DFT results

Q: What does r2SCAN give for TiV2Ni4Pt3 [Cm]?
A: The volume is 13 Å3/atom.

Q: What does r2SCAN give for CaZnGe [P6₃/mmc, no. 194]?
A: The volume is 22 Å3/atom.

Task: estimate the r2SCAN+rVV10 result for perovskite InCrO₃.
Answer: volume 10 Å3/atom

Task: estimate the r2SCAN result for Hf₆CuGa₂ [P6̄2m, no. 189].
Answer: volume 19 Å3/atom

Q: What does r2SCAN give for Ag6PdCl8 [Fm-3m]?
A: The volume is 22 Å3/atom.

Experiment gives SnSe (Fm-3m) a volume of 27.27 Å³/atom (diffraction).
Q: What does r2SCAN+rVV10 give for rock-salt SnSe [Fm-3m]?
A: The volume is 27 Å3/atom.

Q: What does PBE give for Cs₂PtHg [Cmcm, no. 63]?
A: The volume is 39 Å3/atom.

Experimentally, CuMnVO4 (Cmcm) has a volume of 11.67 Å³/atom (293 K, diffraction).
Q: What does r2SCAN+rVV10 give for CuMnVO₄ [Cmcm, no. 63]?
A: The volume is 11 Å3/atom.

Task: estimate the PBE result for rubidium hexafluoroniobate (RbNbF₆) [Cmcm, no. 63].
Answer: volume 31 Å3/atom

Task: estimate the r2SCAN result for GdBiTe₃ [R3m, no. 160].
Answer: volume 36 Å3/atom

Task: estimate the PBEsol result for Lu₂NpSc₂Pt₅ [Cmcm, no. 63].
Answer: volume 20 Å3/atom

Task: estimate the r2SCAN+rVV10 result for AgBiOI₂ [P4/nmm, no. 129].
Answer: volume 26 Å3/atom

Q: What does PBEsol give for LiSnS₂ [P3̄m1, no. 164]?
A: The volume is 19 Å3/atom.

Task: estimate the r2SCAN+D4 result for (C₄H₄N₂)(I₂) [C2/m, no. 12].
Answer: volume 17 Å3/atom

In the lab, AgBiTe2 (P-3m1) shows a volume of 29.89 Å³/atom (diffraction).
Task: estimate the r2SCAN result for silver bismuth telluride (AgBiTe₂) [Fd3̄m, no. 227] (no spin).
Answer: volume 30 Å3/atom

Task: estimate the PBE result for Sb₂O₂(SO₄) [P2₁2₁2, no. 18] (no spin).
Answer: volume 17 Å3/atom

Q: What does r2SCAN+U+rVV10 give for Hg₃CrSe₂F₆ [P3̄m1, no. 164]?
A: The volume is 18 Å3/atom.

Q: What does r2SCAN+U give for LiNi3O6 [C2/m]?
A: The volume is 10 Å3/atom.

Q: What does HSE06 give for Li2AgCuF6 [R-3]?
A: The volume is 13 Å3/atom.

Q: What does r2SCAN give for Na₂TiO₂S [C2/c, no. 15]?
A: The volume is 17 Å3/atom.

Task: estimate the r2SCAN+U result for BiFeF₆ [R3̄, no. 148].
Answer: volume 15 Å3/atom

Q: What does r2SCAN+rVV10 give for Cs₄AuCl₅ [Amm2, no. 38]?
A: The volume is 33 Å3/atom.

Q: What does r2SCAN give for U7Si2P [I4mm]?
A: The volume is 20 Å3/atom.

As measured, Ca2SiO4 (P21/c) has a volume of 12.33 Å³/atom (diffraction).
Q: What does r2SCAN give for β-Ca2SiO4 [P21/c]?
A: The volume is 12 Å3/atom.

Task: estimate the r2SCAN result for ZnAl₂SiP₄ [I4̄, no. 82].
Answer: volume 20 Å3/atom

Task: estimate the r2SCAN result for Cu2ZnO4 [P2/c].
Answer: volume 11 Å3/atom

Measurements on BaMn2P2 (I4/mmm) find a volume of 21.29 Å³/atom (diffraction).
Q: What does r2SCAN give for BaMn2P2 [I4/mmm]?
A: The volume is 21 Å3/atom.

Task: estimate the r2SCAN result for RbSrTiNbO6 [Pmn21].
Answer: volume 13 Å3/atom

Q: What does r2SCAN give for RbInH₂ [Cmcm, no. 63]?
A: The volume is 24 Å3/atom.

Q: What does r2SCAN give for TiMnAl [Imma, no. 74]?
A: The volume is 15 Å3/atom.

Task: estimate the r2SCAN result for HfNi₃Au₂ [Cc, no. 9] (no spin).
Answer: volume 14 Å3/atom

Task: estimate the PBEsol result for Ta₂MoOs [Fm3̄m, no. 225].
Answer: volume 16 Å3/atom